First-principles data

HSE06@PBE gives the (11-20) surface plane of rhombohedral GaAlPSb [R3m] (8.3 Å film) a calculated minimum vertical band gap of 1.709 eV.
HSE06@PBE gives the (110) surface plane of tetragonal MgZnO2 [P4/mmm] (8.4 Å film) a calculated minimum vertical band gap of 4.497 eV. In the lab, MgZnO2 (alloy, P63mc) shows a band gap of 4.5 eV (film).
HSE06@PBE predicts that α-SnSe has a calculated minimum vertical band gap of 1.116 eV. When SnSe (Pnma) is measured, the smallest direct gap is 1.2 eV (orthorhombic, 300 K).
RPBE gives the (11-20) surface plane of wurtzite AlSb (8.7 Å film) a calculated minimum vertical band gap of 1.317 eV. Experimentally, bulk AlSb (F-43m) has a smallest direct gap of 2.22 eV (300 K).
LDA predicts that the (110) surface plane of tetragonal BeZnO2 [I-42d] (9.0 Å film) has a calculated minimum vertical band gap of 2.853 eV.
HSE06@PBE gives the (11-20) surface plane of trigonal SnGe2Se2Te [P3m1] (4.2 Å film) a calculated minimum vertical band gap of 1.695 eV.
PBEsol gives the (100) surface plane of monoclinic Cu3In2AlO6 [C2/m] (7.0 Å film) a calculated minimum vertical band gap of 0.161 eV.
HSE06@PBE predicts that a thin (010)-oriented layer of HfSnO4 (about 7 Å thick ({100} on the underlying tetragonal axes), with S for the outermost O) has a calculated minimum vertical band gap of 2.395 eV.
HSE06@PBE predicts that C [Fd-3m] has a calculated minimum vertical band gap of 6.945 eV. Experimentally, C (Fd-3m) has a smallest direct gap of 7.4 eV (diamond, 300 K).
HSE06@PBE predicts that the (100) surface plane of orthorhombic Cs2S3 [Cmc21] (7.6 Å film) has a calculated minimum vertical band gap of 2.749 eV.
LAK gives the (110) surface plane of B3 AlAs (10.1 Å film) a calculated minimum vertical band gap of 1.830 eV. In experiments on bulk AlAs (zincblende, F-43m), the smallest direct gap is 3.02 eV (300 K, earlier measurement quoted from literature).
HSE06@PBE gives the (010) surface of Ba6SiGeI4 [Fdd2] (7.1 Å film) a calculated minimum vertical band gap of 0.992 eV.
HSE06 predicts that a nanosheet of hexagonal BN [P-6m2] (1 layer) has a calculated minimum vertical band gap of 6.093 eV. Experimentally, BN (hexagonal (h-BN), P63/mmc) has a smallest direct gap of 6.45 eV (film, doped, 300 K, photocurrent excitation spectroscopy).
HSE06 predicts that a nanosheet of monoclinic MgCdCl4 [C2/m] (1 layer) has a calculated minimum vertical band gap of 5.689 eV.
BLYP predicts that rhombohedral NaYS2 [R-3m] has a calculated minimum vertical band gap of 3.087 eV.
r2SCAN gives the (100) surface plane of orthorhombic TaVO5 [Pmn21] (3.8 Å film) a calculated minimum vertical band gap of 2.625 eV.